DFT results

formula, symmetry, system, method, remark, result, experiment
Sr2ZrTiO6, P4mm, -, DFT-PBE, -, calculated smallest direct gap 2.585 eV, -
TiNbP2, P-6m2, at 6 GPa, PET-OMat-S (machine-learned potential), -, volume 18.4 Å³ per atom, -
tetragonal LaOCl, -, -, PBEsol+SOC, -, volume 18.9 Å³ per atom, "volume = 19.47 Å³/atom (293 K, diffraction)"
Sn2SiGeS4Se4, C2, -, DFT-r2SCAN, -, volume 28.0 Å³ per atom, -
SnZnSSe, R3m, -, MACE-MPA-0 (machine-learned potential), doubtful: it relaxed to a cell whose proportions differ from the given one's by over 8%, energy of formation -0.48 eV per atom, -
Ta3SbSe16I2, F222, -, DFT-PBEsol, -, volume 27.2 Å³ per atom, -
Ti2Mo2Ge3Si5, Amm2, -, AM05, -, volume 14.1 Å³ per atom, -
CuZnAs, F-43m, (001) in-plane biaxial strain of +2%, DFT-PBEsol, -, "density of states within about 0.2 eV of the Fermi level 0.123 states/eV per atom; energy relative to the unstrained cell 1.310 meV/atom; mean in-plane stress, positive in tension 0.656 GPa", -
LiNbO3-type MgSiO3, -, -, DFT-PBEsol, -, energy of formation -2.72 eV per atom, MgSiO3 (phase not stated): formation enthalpy = -1548 kJ/mol (298 K)
B20 NiSi, -, (001) in-plane biaxial strain of +1%, DFT-PBE, -, density 6.197 g/cm³; mean distance to the nearest neighbour 2.375 Å; shortest distance from Si to its first shell of neighbours 2.375 Å; longest distance from Si to its first shell of neighbours 2.468 Å; strain normal to the (001) plane -1.449 %, "unstrained NiSi (B31 (MnP type), Pnma): density = 5.86 g/cm³"
HfZrTi2Mo2N6, Pm, (001) in-plane biaxial strain of -1%, DFT-r2SCAN, -, volume 10.5 Å³ per atom, -
AlCl3, C2/m, -, GW (G0W0@PBE), -, calculated band gap 7.86 eV, -
GaB5N3P3, P3m1, -, rev-vdW-DF2, -, energy of formation -0.32 eV per atom, -
GeSiO4, P-6m2, -, DFT-PBE, doubtful: it includes the strain energy of another functional's geometry, energy of formation -2.12 eV per atom, -
NaKTaNbO6, R3, -, MACE-MPA-0 (machine-learned potential), without LO-TO splitting, top optical phonon 768 cm⁻¹, -
wurtzite AlN, P63mc, -, HSE06+D3(BJ), -, calculated band gap 5.54 eV, "band gap = 6.2 eV (2H, direct)"
Pt4Ge3Si3, P-6m2, -, rSCAN, -, density of states within about 0.2 eV of the Fermi level 0.333 states/eV per atom, -
TlGaSe2, -, atomically thin sheet, DFT-r2SCAN, doubtful, electron affinity 4.18 eV, -
In2AlP2As, P3m1, (0001) in-plane biaxial strain of -1.5%, GFN1-xTB (tight binding), -, "energy relative to the unstrained cell 4.092 meV/atom; mean in-plane stress, positive in tension -1.820 GPa", -
BaMgTe2O7, Ama2, -3% uniaxial strain along [100], HSE06@PBE, -, calculated band gap 3.86 eV, -
Mg2STe, P4/mmm, at 4 GPa, HSE06@PBE, -, calculated band gap 1.79 eV, -
TiSiO4, Cmmm, (010) in-plane biaxial strain of -1.5%, DFT-PBEsol, -, volume 8.9 Å³ per atom, -
CeO2, I41/amd, -, DFT-PBE, -, static permittivity 23.3, "CeO2 (cubic, Fm-3m): static permittivity = 26"
HfTiGe2Si2, C2, uniaxial [001] strain of +0.8%, SevenNet-0 (machine-learned potential), -, volume 16.1 Å³ per atom, -
YSc4N5, I4/m, (110) in-plane biaxial strain of -1%, DFT-HSE06, -, calculated band gap 0.88 eV, -
Al3AsSb2, P3m1, -, r²SCAN+D3(BJ)-ATM, -, elastic constant C13 29.74 GPa; elastic constant C33 134.9 GPa; elastic constant C44 28.07 GPa; Poisson's ratio (Hill average) 0.264; Vickers hardness (empirical estimate) 5.263 GPa; longitudinal speed of sound in a polycrystal 5.143 km/s, -
NaNbSe2, P63/mmc, (0001) in-plane biaxial strain of +1.2%, DFT (LDA), -, hole mass (harmonic mean over directions) 0.730 m_e, -
La2YLuO6, P3m1, -, DFT-PBEsol, -, energy of formation -3.56 eV per atom, -
KSn4P3O12, R3c, "+2.4% biaxial strain in (0001), no Poisson relaxation", DFT-PBE, "doubtful: the cells may differ in a second way, such as a distortion that only some of them made, so their differences needn't come from the stated change", calculated smallest direct gap 3.905 eV, -
Zr2MoSnTe8, P2/m, -, MACE-MPA-0 (machine-learned potential), doubtful: it relaxed to a cell whose proportions differ from the given one's by over 8%, shear modulus (Hill average) 8.40 GPa; Young's modulus (Hill average) 19.90 GPa, -
AgLiO, P4/mmm, at 2.5 GPa, DFT (LDA), -, density of states within about 0.2 eV of the Fermi level 0.099 states/eV per atom, -
ZrNbN2, Amm2, -, DFT-r2SCAN, -, density of states within about 0.4 eV of the Fermi level 0.378 states/eV per atom; energy relative to the Pmma order -14.66 meV/atom, -